DFT results

According to vdW-DF, tetragonal MgIn<sub>2</sub>S<sub>4</sub> (P-42m) has a volume of 27 Å³/atom. As measured, MgIn2S4 (Fd-3m) has a volume of 21.80 Å³/atom (diffraction). At the PET-OMAD-S (machine-learned potential) level, B3PAsSb (Cm) shows a volume of 14 Å³/atom. According to hybrid DFT (HSE06), tetragonal CuAl<sub>3</sub>P<sub>2</sub>S<sub>2</sub> (P-4m2) has a volume of 20 Å³/atom. According to DFT-PBEsol, monoclinic Cs<sub>2</sub>PbZn<sub>2</sub>Se<sub>4</sub> (C2/m) has a volume of 30 Å³/atom. At the SCAN level, delafossite PtCoO<sub>2</sub> ((0001) biaxial strain, ε = +2.4%) shows a volume of 11 Å³/atom. According to r2SCAN+rVV10, rhombohedral SnGeSb<sub>2</sub>S<sub>5</sub> (R3m) has a volume of 24 Å³/atom. According to PET-OMAD-S+D3(BJ) (machine-learned potential), HfZrTiS6 (Cm) (+1.2% uniaxial strain along [010]) has a volume of 19 Å³/atom. At the hybrid DFT (HSE06) level, orthorhombic Ta<sub>3</sub>Pt<sub>2</sub> (Fmmm) shows a volume of 17 Å³/atom. According to MACE-MPA-0 (machine-learned potential), orthorhombic LaCo<sub>3</sub>Pd<sub>2</sub> (Cmmm) (-3% uniaxial deformation along [010]) has a volume of 17 Å³/atom. According to r2SCAN+SOC, orthorhombic Y<sub>2</sub>ZnSi (Amm2) has a volume of 23 Å³/atom. According to rev-vdW-DF2, hexagonal CaAuP (P6<sub>3</sub>/mmc) has a volume of 21 Å³/atom. When it is measured, the volume is 20.47 Å³/atom (diffraction). At the MS-B86bl level, monoclinic Cu<sub>2</sub>Ga<sub>2</sub>SeTe<sub>3</sub> (C2) shows a volume of 26 Å³/atom. At the DFT (r2SCAN) level, tetragonal TaNi<sub>6</sub>Ga (P4/mmm) shows a volume of 12 Å³/atom. At the DFT (r2SCAN) level, Bi1 I6 In1 Rb2 (R-3, rhombohedral) ((11-20) biaxial strain, ε = -1.2%) shows a volume of 48 Å³/atom. According to DFT (LDA), hexagonal Mg<sub>5</sub>CdO<sub>6</sub> (P-6m2) has a volume of 12 Å³/atom. According to MACE-MPA-0 (machine-learned potential), SrGeN2O8 (C2/m) has a volume of 12 Å³/atom.